(11-20) trigonal Cu2Ni3Ru surface in P3m1, film thickness 5.1 Å
functional: HISS
calculated VBM–CBM gap: 0.0 eV

(110) cubic MnTlCs2Cl6 surface in Fm-3m, film thickness 14.9 Å
functional: PBEsol
calculated VBM–CBM gap: 0.0 eV

monoclinic Y5LaAs3P3 in Cm
functional: HSE06
calculated VBM–CBM gap: 0.0 eV

(010) orthorhombic ordered Hg0.4Zn0.6S0.4Te0.6 surface in Imm2, film thickness 8.5 Å
functional: HSE06
calculated VBM–CBM gap: 1.4 eV

tetragonal Al3Pd2Nb in P4/mmm
functional: LDA
calculated VBM–CBM gap: 0.0 eV

monoclinic AlCu3Ag2 in P2/m
functional: HSE06
calculated VBM–CBM gap: 0.0 eV

(100) tetragonal Ni2CoW surface in I4/mmm, film thickness 5.2 Å
functional: vdW-DF2
calculated VBM–CBM gap: 0.0 eV

(100) tetragonal SnIr2LaSb surface in P4/nmm, film thickness 6.6 Å
functional: HISS+SOC
calculated VBM–CBM gap: 0.0 eV

Cd2SnGeAs4 in I-4, (100) surface, 6.0 Å film
functional: HSE06
calculated VBM–CBM gap: 1.3 eV

(101) tetragonal CuCo4Sc5 surface in P4/mmm, film thickness 12.0 Å
functional: PBEsol
calculated VBM–CBM gap: 0.0 eV

(10-10) hexagonal SnMn surface in P6/mmm, film thickness 12.3 Å
functional: HISS
calculated VBM–CBM gap: 0.0 eV

tetragonal SnCuPd in I4/mmm
functional: r2SCAN+SOC
calculated VBM–CBM gap: 0.0 eV

triclinic AuN2Se in P-1
functional: GW (G₀W₀@HSE06)
calculated VBM–CBM gap: 2.7 eV

(0001) D019 AlLa3 surface, film thickness 8.1 Å
functional: HSE06
calculated VBM–CBM gap: 0.0 eV
measured: bulk AlLa3 (P63/mmc): band gap = 0 eV (a metal, no gap)

monoclinic Pt3Ge2Si2 in C2/m
functional: HSE06
calculated VBM–CBM gap: 0.0 eV

Li6BiSb in C2/m
functional: HSE06
calculated VBM–CBM gap: 0.8 eV